Benchmark for C6H12O12·2H2O (P-1)

Volume. Calculations give 6.923 Å³/atom with PET-OMAD-S+D3(BJ) (machine-learned potential), 7.869 Å³/atom with MACE-MPA-0+D3(BJ) (machine-learned potential), 7.365 Å³/atom with rVV10, 7.236 Å³/atom with r2SCAN+D3(BJ), 7.15 Å³/atom with r2SCAN+rVV10, 7.22 Å³/atom with PET-MAD-S 1.6+D3(BJ) (machine-learned potential) and 7.188 Å³/atom with HSE06+D3. Measurements give 7.50 Å³/atom (295 K, diffraction).